First-principles data

Ag8Se (space group I4/mmm) by DFT-r2SCAN -> volume 17.8 Å^3/atom
K2Au2P2Se6 (space group C2/m) by r2SCAN+rVV10 -> volume 26.6 Å^3/atom
CrVSe5 (space group P21/m) by r2SCAN+rVV10 -> volume 20.8 Å^3/atom
Cs1 Cu1 S2 Zn1 (space group Cmme) by r2SCAN+rVV10 -> volume 24.0 Å^3/atom
FeIr2Zn (space group C2/m) by DFT-r2SCAN -> volume 13.7 Å^3/atom
In (space group Fddd) by DFT-r2SCAN -> volume 26.4 Å^3/atom; vs lab value: In (I4/mmm): volume 25.49 Å³/atom (diffraction)
O12 P4 Th1 (space group P1̄) by DFT-r2SCAN -> volume 13.4 Å^3/atom
Ga1 Rh3 Sc4 (space group P4/mmm) by DFT-r2SCAN -> volume 17.1 Å^3/atom